DFT results

HgSTe4 (space group Pmmn)
functional: DFT-PBEsol
volume: 30 Å³/atom

WMoO6 (space group Cmm2), optimized from Cmm2 structure 2
functional: DFT-PBE
volume: 14 Å³/atom

L10 iron palladium, ISPIN = 1
functional: DFT-PBEsol
volume: 12 Å³/atom

ZrCo6Ge6 (space group P6/mmm), (0001) in-plane biaxial strain of +3%
functional: r²SCAN+rVV10
volume: 13 Å³/atom
observed: unstrained ZrCo6Ge6 (P6/mmm): volume = 13.32 Å³/atom (diffraction)

Cd4S3Te (space group Amm2), (010) in-plane biaxial strain of +2%
functional: DFT-PBE
volume: 29 Å³/atom

SrTiO3 (strontium titanate) (space group P4mm)
functional: DFT-PBE
volume: 12 Å³/atom
observed: SrTiO3 (Pm-3m): volume = 11.85 Å³/atom (diffraction)

BaCaPd4As4 (space group I4/mmm)
functional: DFT-r2SCAN
volume: 21 Å³/atom

infinite-layer CaCoO2 (space group P4/mmm)
functional: DFT-PBE
volume: 12 Å³/atom

theta-tantalum nitride (space group P-6m2)
functional: PW91
volume: 11 Å³/atom
observed: volume = 10.78 Å³/atom (diffraction)

MgZnO2 (space group P3m1)
functional: DFT-PBEsol
volume: 12 Å³/atom

CdMnO2 (space group R-3m), +1.5% biaxial strain in the (0001) plane
functional: DFT-PBE
remark: not the ground state
volume: 13 Å³/atom

Pb2ZrRuO6 (space group P4mm)
functional: MACE-MPA-0 (machine-learned potential)
volume: 14 Å³/atom

Ru4GeSi3 (space group R3), (0001) in-plane biaxial strain of +1.5%
functional: DFT-PBEsol
volume: 13 Å³/atom

TiTa2NbO8 (space group Immm), P = 4 GPa
functional: DFT-PBEsol
volume: 11 Å³/atom

Bi2Te2S (space group R-3m), (0001) in-plane biaxial strain of +1.6%
functional: CHGNet 0.3.0+D3(BJ) (machine-learned potential)
volume: 31 Å³/atom
observed: unstrained Bi2Te2S (R-3m): volume = 32.29 Å³/atom (diffraction)

HfZr2O6 (space group I4/mmm), P = 1.5 GPa
functional: PET-OMAD-S (machine-learned potential)
volume: 11 Å³/atom

Na2MgC2O6 (space group R-3), P = 5 GPa
functional: DFT-r2SCAN
volume: 10 Å³/atom
observed: Na2MgC2O6 (R-3) at ambient pressure: volume = 10.54 Å³/atom (diffraction)

RbAlO2 (space group Fd-3m)
functional: DFT-PBEsol
volume: 16 Å³/atom
observed: volume = 15.47 Å³/atom (diffraction)

face-centered cubic cobalt, ferromagnetic
functional: DFT (LDA)
volume: 10 Å³/atom
observed: Co (Fm-3m): volume = 11.17 Å³/atom (diffraction)

LaSc2AlO6 (space group Pmn21)
functional: DFT-PBEsol
volume: 12 Å³/atom

MnPd (space group R-3m)
functional: DFT-PBE
remark: not the ground state
volume: 15 Å³/atom
observed: MnPd (P4/mmm): volume = 14.84 Å³/atom (diffraction)

Ti3GeO8 (space group Pm), under uniaxial strain of +2% in the [010] direction
functional: PET-OMAD-S (machine-learned potential)
volume: 16 Å³/atom

Ga4P3Sb (space group Amm2)
functional: DFT-r2SCAN
volume: 22 Å³/atom

B2 NiAl (space group Pm-3m), at 8 GPa
functional: PBE+D2
volume: 11 Å³/atom
observed: NiAl (Pm-3m) at ambient pressure: volume = 11.96 Å³/atom (diffraction)

Sc2InAl3N6 (space group Cm), (001) in-plane biaxial strain of -3%
functional: DFT-r2SCAN
volume: 10 Å³/atom

Pt (platinum) (space group Im-3m)
functional: AM05
volume: 15 Å³/atom
observed: Pt (Fm-3m): volume = 15.08 Å³/atom (diffraction)

CoCuSi2 (space group Pmn21), (100) in-plane biaxial strain of -1.5%
functional: MACE-MPA-0 (machine-learned potential)
volume: 12 Å³/atom

Mg3CdS4 (space group P-6m2)
functional: DFT-PBE
volume: 23 Å³/atom

CdCuAl4O8 (space group F-43m), +2% biaxial strain in the (001) plane
functional: DFT-PBE
volume: 10 Å³/atom

BaSrHf2O6 (space group Imm2)
functional: DFT-PBEsol
volume: 14 Å³/atom

WMoSe6 (space group Pmma)
functional: GFN1-xTB (tight binding)
remark: doubtful: it relaxed to a cell whose proportions differ from the given one's by over 8%
volume: 32 Å³/atom

Al3As2Sb (space group I-4m2)
functional: PBE+D3(BJ)
volume: 25 Å³/atom